With DFT-LDA, we obtain for a sheet of WMoSe4 (+1.5% biaxial strain in its plane) a calculated bandgap of 1.48 eV.

With DFT (PBEsol), we obtain for Mg3Ag4In [R-3m] a V/N of 18.0 Å^3/atom.

Calculations on TiNbTa2Si8 [C222] (-1.2% biaxial strain in the (010) plane) with PET-OMat-S (machine-learned potential) yield an elastic strain energy of 5.955 meV/atom and a ⟨σ∥⟩ (tension positive) of -5.552 GPa.

Calculations on In2HfSiO7 [Cm] with SevenNet-l3i5 (machine-learned potential) yield a B0 of 112 GPa.

With GW (G₀W₀@PBE), we obtain for AsGa2Al3N6 [Cm] (remark: doubtful: the cell's symmetry or starting geometry may have kept it from a lower structure) a calculated bandgap of 1.66 eV.

Measurements on GaN (P63mc) find a C33 of 381 GPa (wurtzite, single crystal, GaN substrate), a C44 of 101 GPa (wurtzite), a Poisson's ratio of 0.23 (wurtzite), a Vickers hardness of 12 GPa (295 K), a longitudinal speed of sound of 8 km/s (wurtzite) and a transverse speed of sound of 4.444 km/s (single crystal, average of measured single-crystal elastic constants). Calculations on wurtzite GaN [P63mc] with DFT (PBE) yield an elastic constant C33 of 354.1 GPa, an elastic constant C44 of 89.25 GPa, a νH of 0.246, a hardness (Vickers, empirical estimate) of 15.77 GPa, a longitudinal acoustic velocity (polycrystalline average) of 7.243 km s⁻¹ and a S-wave velocity of the polycrystalline material of 4.204 km s⁻¹.

With DFT (PBEsol), we obtain for CaLa2Zr [P-3m1] a formation energy from the elements of 0.16 eV/atom.

With r2SCAN meta-GGA, we obtain for a 2D slab of InSe (indium monoselenide) an electron affinity (EA) of 3.55 eV.

Calculations on Hf3CN2 [P2_1/m] (+2% (001) biaxial strain, out-of-plane dimension fixed) with r2SCAN meta-GGA yield a density of states N(E) averaged over approximately EF ± 0.4 eV of 0.250 states/eV per atom, an elastic strain energy of 18.23 meV/atom and a ⟨σ∥⟩ (tension positive) of 12.15 GPa.

Calculations on Li2AgAl [Fm-3m] (on the lattice of Li2AgSn) with DFT-LDA yield a mean nearest-neighbour (NN) spacing of 2.731 Å and an Al-site bond length averaged over the 8 nearest neighbours of 2.731 Å.

With r2SCAN meta-GGA, we obtain for Zr2TaMoC4 [C2/m] (+3% (100) biaxial strain, out-of-plane dimension fixed) a mean nearest-neighbour (NN) spacing of 2.295 Å, a minimum distance from C to its nearest neighbors of 2.269 Å and a first-shell C bond distance (max.) of 2.373 Å.

Calculations on Cu2InGaSe4 [I-4] (+1.5% axial strain in the [001] direction) with DFT (PBEsol) yield a V/N of 23.0 Å^3/atom.

In experiments on unstrained Ta2O5 (Pmmm), the volume is 12.73 Å³/atom (diffraction). With DFT (PBEsol), we obtain for Ta2O5 [Pmm2] (-1.2% uniaxial strain along [010]) a V/N of 12.3 Å^3/atom.

With DFT (PBE), we obtain for HfTiO4 (hafnium titanate) [Cmmm] (at the lattice parameters of GeTiO4) a lowest zone-center optical phonon frequency (negative if imaginary) of -120.4 cm⁻¹.

Calculations on V2SSe2 [P-3m1] with PBE+D3(BJ) yield a formation energy from the elements of -0.39 eV/atom.

Calculations on K4SnS4 [P-43m] with rSCAN (remark: doubtful: it includes the strain energy of another functional's geometry) yield a formation energy from the elements of -1.13 eV/atom.